Calculated properties

rhombohedral LaAlO3 (R-3c) was studied in r2SCAN, where its orientationally averaged effective hole mass (harmonic average) equals 1.636 mₑ. Within SCAN, ordered MgS0.75Te0.25 (Pm) (+2.25% uniaxial strain parallel to [010]) is found to have an orientationally averaged effective hole mass (harmonic average) of 0.747 mₑ. Sn3S4Se2 (P-3m1) (+1.5% biaxial strain in the (0001) plane) was studied in LDA, where its orientationally averaged effective hole mass (harmonic average) equals 0.547 mₑ. AlCl3 (C2/m) was studied in PBE+D3, where its orientationally averaged effective hole mass (harmonic average) equals 1.583 mₑ. SnZnSi2O6 (C2/c) ((100)-plane biaxial strain: +2.25%, cell clamped out of plane) was studied in rSCAN, where its orientationally averaged effective hole mass (harmonic average) equals 5.843 mₑ. Sr2BiTaO6 (Pmm2) was studied in r2SCAN, where its orientationally averaged effective hole mass (harmonic average) equals 1.134 mₑ. Within revPBE+D3(BJ), InAlO3 (R32) (remark: doubtful) is found to have an orientationally averaged effective hole mass (harmonic average) of 1.821 mₑ. Within PBEsol, SiO2 (Cc) (pressurized to 6 GPa) (remark: doubtful) is found to have an orientationally averaged effective hole mass (harmonic average) of 3.040 mₑ. AlB3N3P (Pmm2) (pressurized to 3 GPa) was studied in GFN1-xTB (tight binding) (remark: doubtful), where its orientationally averaged effective hole mass (harmonic average) equals 0.500 mₑ. Ta2O5 (C2/m) (-1.5% biaxial strain in the (001) plane, other dimensions held) was studied in optB88-vdW (remark: doubtful), where its orientationally averaged effective hole mass (harmonic average) equals 1.299 mₑ. Within r2SCAN, YNbO4 (Cmmm) is found to have an orientationally averaged effective hole mass (harmonic average) of 2.253 mₑ. Within r2SCAN, Cd7Se2Te5 (R3m) is found to have an orientationally averaged effective hole mass (harmonic average) of 0.244 mₑ. PbTi2SnO6 (P4mm) (biaxially strained by -1.5% in the (110) plane) was studied in r2SCAN, where its orientationally averaged effective hole mass (harmonic average) equals 0.491 mₑ, its ΔE vs. the undeformed cell equals 2.944 meV per atom and its mean biaxial stress (tension positive) equals -2.152 GPa. Li4NCl (R-3m) (biaxially strained by -2% in the (0001) plane) was studied in WC (remark: doubtful), where its orientationally averaged effective hole mass (harmonic average) equals 0.968 mₑ. Within r2SCAN, Zn6GaAl3O12 (Cm) (biaxially strained by +1% in the (001) plane) is found to have an orientationally averaged effective hole mass (harmonic average) of 1.362 mₑ, a ΔE vs. the undeformed cell of 1.470 meV per atom and a mean biaxial stress (tension positive) of 2.411 GPa. Within PBE, Sc2InYN4 (Cmmm) (remark: doubtful) is found to have an orientationally averaged effective hole mass (harmonic average) of 0.423 mₑ. NaInO2 (R-3m) (biaxially strained by +1.6% in the (0001) plane) was studied in GLLB-SC (remark: doubtful), where its orientationally averaged effective hole mass (harmonic average) equals 2.620 mₑ. Within PBEsol, Ga2AlAs3 (Imm2) (biaxially strained by -2% in the (001) plane) is found to have an orientationally averaged effective hole mass (harmonic average) of 0.135 mₑ, a ΔE vs. the undeformed cell of 6.877 meV per atom and a mean biaxial stress (tension positive) of -2.408 GPa. Pb3S2Se (P-3m1) was studied in r2SCAN (remark: doubtful), where its orientationally averaged effective hole mass (harmonic average) equals 0.143 mₑ. Pb2SiO4 (I4/mmm) was studied in RPBE, where its orientationally averaged effective hole mass (harmonic average) equals 0.886 mₑ. Within MS2, Cd4S2SeTe (Cm) (biaxially strained by -3% in the (001) plane) (remark: doubtful) is found to have an orientationally averaged effective hole mass (harmonic average) of 0.308 mₑ. GaAlO3 (R3m) (biaxially strained by +1.6% in the (11-20) plane) was studied in PBEsol, where its orientationally averaged effective hole mass (harmonic average) equals 0.781 mₑ, its ΔE vs. the undeformed cell equals 4.899 meV per atom and its mean biaxial stress (tension positive) equals 5.363 GPa. Within PBEsol, AlB2N3 (P63/mmc) (pressurized to 6 GPa) (remark: doubtful) is found to have an orientationally averaged effective hole mass (harmonic average) of 1.187 mₑ. Within LDA, Bi2O2Se (I4/mmm) (pressurized to 3 GPa) is found to have an orientationally averaged effective hole mass (harmonic average) of 0.472 mₑ. As measured, Bi2O2Se (I4/mmm) at ambient pressure has a hole mass of 2.41 m_e (single crystal, longitudinal, ARPES).